First-principles data

At the DFT (r2SCAN) level, Cu₃Ga (#225) shows a bulk modulus of 150 GPa.
At the r²SCAN+U level, LiCuO (I4/mmm) shows a bulk modulus of 80 GPa.
According to r²SCAN+rVV10, brownmillerite-type Ca₂Al₂O₅ has a bulk modulus of 159 GPa.
At the DFT (r2SCAN) level, calcite-type FeBO3 (R-3c) shows a bulk modulus of 193 GPa. As measured, it has a bulk modulus of 200.1 GPa (rhombohedral calcite-type, low-pressure high-spin, single crystal, 298 K, single-crystal XRD).
At the DFT (r2SCAN) level, MnFe4B2P (I4/mcm) shows a bulk modulus of 193 GPa.
According to DFT (r2SCAN), Fe4Ni (R-3m) has a bulk modulus of 180 GPa. In the lab, Fe0.8Ni0.2 (alloy, ε (hcp), P63/mmc) shows a bulk modulus of 171.8 GPa (high-pressure phase, extrapolated to zero pressure, diamond-anvil XRD).
At the r²SCAN+rVV10 level, SiTe (Pnma) shows a bulk modulus of 23 GPa.
According to DFT-PBEsol, NaLa5Te8 (I-4) has a bulk modulus of 51 GPa.
According to DFT (r2SCAN), diopside (CaMgSi₂O₆) (#15) has a bulk modulus of 116 GPa. As measured, it has a bulk modulus of 113 GPa (diopside, single crystal, isothermal, static compression).
At the DFT (r2SCAN) level, Ca₃IrSi₃ (#44) shows a bulk modulus of 64 GPa.
According to DFT (r2SCAN), Ti₂As₃Se (#99) has a bulk modulus of 114 GPa.
At the r²SCAN+U level, CaV₂(AsO₄)₂F₂ (#5) shows a bulk modulus of 83 GPa.
According to DFT (r2SCAN), Sm5Zn (C2/m) has a bulk modulus of 39 GPa.
According to r²SCAN+rVV10, Sn₂MoO₅ (#14) has a bulk modulus of 30 GPa.
At the DFT (r2SCAN) level, Lu₄Hf₃O₁₂ (#2) shows a bulk modulus of 185 GPa.
According to r²SCAN+U, Na₂CuGaO₄ (#10) has a bulk modulus of 97 GPa.